## Fe3Al3Ge2 (P-1, triclinic)
r2SCAN results
formation energy: -0.03 eV/atom

## iron trigallide (P42/mnm, tetragonal)
r²SCAN+rVV10 results
particle elongation (Gibbs–Wulff construction): 1
ECS flatness: 1.04
weighted surface energy of the Wulff shape: 1.71 J/m²
ΔEf (5 nm particle): 0.099 eV/atom
sphericity of the equilibrium crystal shape: 0.94

## ZrMn6Sn6 (P6/mmm)
r2SCAN results
formation energy: -0.14 eV/atom

## SrRh3Ge2 (P6/mmm), (10-11) surface
r²SCAN+rVV10 results
work function Φ: 4.28 eV

## Li3PdAu4 (P4/mmm, tetragonal)
r2SCAN results
mass per unit volume: 12.49 g/cc
E_compound − E_competing phases: 39 meV per atom
cohesive energy Ec: 3.25 eV/atom
DOS at the Fermi level: 0.32 per eV per atom

## Ba7PdW8O32 (P1, triclinic), (100) facet
r2SCAN results
remark: may be polar
surface energy γ: 0.54 J/m²

## PbZrO4 (P2/c, monoclinic)
r2SCAN results
volume: 13.1 Å^3/atom

## Y2ScN3 (C2/m, monoclinic)
HSE06 results
volume: 13.5 Å^3/atom

## Zr3Ga3Al (C2/m, monoclinic)
r²SCAN+rVV10 results
volume: 18.4 Å^3/atom

## Pd4Au3Pb (Fmmm, orthorhombic)
r2SCAN results
volume: 16.9 Å^3/atom

## Ga2SiTe (I-42d, tetragonal), start: r²SCAN
GW (G0W0@r²SCAN) results
theoretical energy gap: 1.57 eV

## Sr2La2O5 (R-3m, rhombohedral)
r2SCAN results
formation energy: -3.34 eV/atom

## Cs2PbTe3 (Pnma, orthorhombic)
HSE06 results
theoretical smallest valence-to-conduction band separation at the same k-point: 1.29 eV
theoretical Eg^SOC: 0.56 eV

## ZnInAlS4 (P21/m, monoclinic)
derived from HSE06, and from the study of doping limits (r²SCAN+rVV10, against HSE06's band edges) results
doping-limit window width: 1.20 eV

## Rb2Au12Sn7 (P-3)
r2SCAN results
bulk modulus K: 70 GPa

## La5Pb4 (Pnma, orthorhombic)
r2SCAN results
formation energy: -0.84 eV/atom
observed: formation enthalpy -621.3 kJ/mol (300 K, direct isoperibol calorimetry)

## K2PtTe2 (Immm, orthorhombic)
an optimally tuned hybrid (PBE-based, with a spin-orbit correction) results
excess of the minimum direct energy gap over Eg as predicted by the optimally tuned hybrid: 0.71 eV

## Ti2CF2 (P-3m1)
r2SCAN results
mass per unit volume: 4.21 g/cc
cohesive energy Ec: 6.16 eV/atom
DOS at the Fermi level: 0.394 per eV per atom

## lithium nickel silicate (Pmn21, orthorhombic), neutral vacant nickel site, nickel chemical potential at its upper limit
r²SCAN+U results
formation energy E_f: 4.57 eV

## BaAg2Te2 (Pnma), (011) surface
r²SCAN+rVV10 results
surface energy γ: 0.57 J/m²

## Ti2MoIr (Fm-3m), (331) surface
LDA results
work function Φ: 4.34 eV

## HfPtAl (P-62c)
a learned potential, on slabs that it relaxed and DFT didn't results
average surface energy of the equilibrium crystal shape from slabs relaxed with a machine-learned potential rather than DFT: 2.279 J/m²
Wulff area fraction of the main facet family from slabs relaxed with a machine-learning potential but not with DFT: 44 %
flatness of the Wulff polyhedron based on surface slabs relaxed only with a machine-learned force field: 1.09
Wulff shape elongation (MLIP-relaxed slabs, no DFT relaxation): 1
sphericity Ψ of the Wulff construction from slabs optimized with a machine-learned interatomic potential and not with DFT: 0.97

## CuTa3O8 (P21/c, monoclinic)
r2SCAN results
bulk modulus K: 149 GPa

## TiV2O4 (Cmmm, orthorhombic), (201) facet
r2SCAN results
adsorption energy of the undissociated H2O molecule with the r²SCAN meta-GGA: -0.85 eV

## GeSi2O6 (C2, monoclinic)
r²SCAN, with faces that a learned potential relaxed and DFT didn't results
5 nm particle formation energy from slabs optimized with a machine learning potential rather than DFT: -2.431 eV/atom

## CuIn24As7Te24 (P1)
HSE06 results
theoretical energy gap: 0.36 eV

## Ti3Pb (P63/mmc, hexagonal), (10-10) facet
RPBE results
remark: relaxed again into space group Cmcm
RPBE adsorption energy of H: -0.95 eV

## PrMg4Pd2 (P42/mnm, tetragonal)
r2SCAN results
bulk modulus K: 65 GPa

## YPdGe (Imm2, orthorhombic), (031) facet
r2SCAN results
adsorption energy of the undissociated H2 molecule with the r²SCAN meta-GGA: -0.17 eV

## iron disilicide (P4/mmm, tetragonal), (100) facet
r2SCAN results
work function Φ: 4.46 eV
observed: FeSi2 (Cmce): work function 4.7 eV (film, ultraviolet photoelectron spectroscopy)

## Ca6ZrO8 (Fm-3m, cubic)
HSE06 results
theoretical energy gap: 5.76 eV

## V6IrAs (Pm-3, cubic)
r2SCAN results
volume: 13.3 Å^3/atom